First-principles data

We ran HISS+SOC on chalcopyrite CdSnSb2 and found that its calculated smallest direct gap is 0.149 eV. When the As_Al defect in cubic MnCo2Al (space group Fm-3m) (substituted fraction x = 1/8) is calculated with DFT-r2SCAN, the ΔE_sub is -0.03 eV. When tetragonal CaIr2Zn4 (space group I4/mmm) is calculated with PET-OMAD-S (machine-learned potential), the incompressibility is 140 GPa. When Zn5CdB2P2O14 (space group P1) is calculated with DFT-r2SCAN, the D_calc is 4.592 g/cm3, the average nearest-neighbor distance is 1.608 Å, the length of lattice vector a is 4.950 Å, the b lattice parameter is 8.014 Å, the lattice parameter c is 8.170 Å and the average distance from Zn to its 4 nearest neighbors is 2.024 Å. When the In_Al[0] defect (site 1 of 3) in orthorhombic Sc6InAl5 (space group Immm) (supercell size: 24 atoms, reference: pure elements) is calculated with DFT-r2SCAN, the E_form is 0.06 eV. When the Y_Zn[0] defect in monoclinic Y3Zn2Si4 (space group C2/m) (27 atoms/cell) is calculated with vdW-DF, the DOS within ~0.4 eV of EF is 0.361 states/eV per atom. We ran DFT (LDA) on the (100) surface of ScPd2In7 (space group I4/mmm) (6.8 Å film) and found that its calculated band-gap energy is 0.00 eV. When the (010) surface of Zr2CoSi (space group Pmc21) (15.9 Å film) is calculated with DFT-r2SCAN, the E_vac − EF is 3.74 eV. We ran r2SCAN+rVV10 on the Pb_Cu defect in delafossite copper aluminum oxide (space group R-3m) (11.1% Pb substitution) (remark: doubtful: the moment doesn't fit the electron count, so bands are partly filled on this k-mesh) and found that its net spin magnetization integrated over the cell is 0.782 μB and its largest on-site spin moment is 0.060 μB. We ran DFT-r2SCAN on a neutral Ga-on-B antisite in LaRu2Ga2B (space group P4/mmm) (24-atom cell) and found that its DOS within ~0.4 eV of EF is 0.302 states/eV per atom. When rhombohedral Pb5S3Te2(010) surface (space group R-3m) (slab thickness = 4.3 Å) is calculated with HISS, the calculated smallest direct gap is 2.068 eV. When the Cd_Mg defect in cubic Sr2MgAg (space group Fm-3m) (substituted fraction x = 1/8) is calculated with TM (remark: doubtful: it includes the strain energy of another functional's geometry), the ΔE_sub is -0.50 eV. We ran DFT-HSE06 on a (10-10) surface slab of Ni2InGa2 (approximately 11 Å thick, indexed in the unit cell of the ordered structure) and found that its E_vac − EF is 4.74 eV. When tetragonal NbWMo3(100) surface (space group I4mm) (slab thickness = 11.1 Å) is calculated with DFT-HSE06, the E_vac − EF is 3.85 eV. We ran DFT-HSE06 on the (110) surface of GaAl4N5 (space group I4/m) (13.7 Å film) and found that its calculated band-gap energy is 3.64 eV. We ran r2SCANh on the Mo_Y defect in M-yttrium tantalate (space group C2/c) (substituted fraction x = 1/8) and found that its calculated largest Eg near the Fermi energy is 3.003 eV, its calculated gap between the highest occupied and lowest unoccupied levels is 3.003 eV, its net spin magnetization integrated over the cell is 3 μB and its largest on-site spin moment is 1.954 μB. When undoped YTaO4 (C2/c) is measured, the optical gap is 5.0 eV (single crystal, absorption edge from Tauc plots of polarized transmittance).